Task: estimate the PET-MAD-S 1.6 (machine-learned potential) result for InNbF₅ (space group No. 74).
Answer: ΔEf -2.79 eV/atom

Q: What does DFT-PBEsol give for FeCoPd4Mn10 (space group C2/m) (remark: doubtful)?
A: The average distance from the Mn site to the atoms in its nearest-neighbour shell is 2.504 Å.

Q: What does PET-OMat-S (machine-learned potential) give for Co₂PtPdSi₂ (space group No. 115)?
A: The bulk elastic modulus is 178 GPa.

Q: What does SCAN+rVV10 give for Y₄Au₃Zn (space group No. 123) (biaxially strained by -1% in the (001) plane)?
A: The electronic DOS in a window of about ±0.2 eV centered on the Fermi energy is 0.509 states/eV per atom.

Q: What does DFT-HSE06 give for RuPdNi₂B₂ (space group No. 42) (biaxially strained by -2.4% in the (010) plane) (remark: doubtful: the average over energy may be far from the value at the Fermi level itself, and can even change the other way)?
A: The electronic DOS in a window of about ±0.2 eV centered on the Fermi energy is 0.262 states/eV per atom.

Task: estimate the r2SCAN+rVV10 result for TiNiAl₄ (space group No. 2) (remark: doubtful: it includes the strain energy of another functional's geometry).
Answer: ΔEf -0.34 eV/atom

Q: What does PBEsol+SOC give for FeRh₄Si₂ (space group No. 166)?
A: The electronic DOS in a window of about ±0.2 eV centered on the Fermi energy is 0.406 states/eV per atom, the highest spin moment of any atom is 3.028 μ_B and the magnitude of the largest atomic orbital magnetic moment is 0.068 μ_B.

Q: What does DFT-HSE06 give for CrPd₂O₆ (space group No. 12) (collinear AFM, moments changing sign from one (010) plane to the next)?
A: The net spin moment is 0.00 Bohr magnetons per atom.

Q: What does MACE-MPA-0 (machine-learned potential) give for YTeSe₂O (space group No. 129)?
A: The bulk elastic modulus is 51 GPa.

Task: estimate the PET-OMat-S (machine-learned potential) result for LaZnGa (space group Imma).
Answer: θD^el 248.1 K

Task: estimate the DFT (LDA) result for Sr₂PdLiAs₂ (space group No. 38).
Answer: electronic DOS in a window of about ±0.4 eV centered on the Fermi energy 0.540 states/eV per atom

Task: estimate the PET-MAD-S 1.6+D3(BJ) (machine-learned potential) result for C₁₈H₁₈Br₂N₂O₂ (space group No. 2).
Answer: lowest zone-center optical phonon frequency (negative if imaginary) 27.73 cm-1

Q: What does r2SCAN+D3(BJ) give for carbon ditelluride (CTe₂) (space group No. 60) (+1.6% (001) biaxial strain, out-of-plane dimension fixed) (remark: doubtful)?
A: The average electron effective mass is 0.79 mₑ.

Q: What does DFT-PBEsol give for KVCl₆ (space group No. 216) (under uniaxial strain of +2% in the [111] direction) (remark: doubtful)?
A: The average electron effective mass is 1.57 mₑ.

Task: estimate the optB86b-vdW result for Rh₃Cu₂ (space group No. 166) (remark: doubtful: it includes the strain energy of another functional's geometry).
Answer: ΔEf 0.04 eV/atom

Q: What does DFT-HSE06 give for Zn₃P₂O₈ (space group No. 2) (under uniaxial strain of -0.75% in the [010] direction)?
A: The V/N is 11.4 Å³ per atom.
In the lab, unstrained Zn3P2O8 (C2/c) shows a volume of 12.80 Å³/atom (diffraction).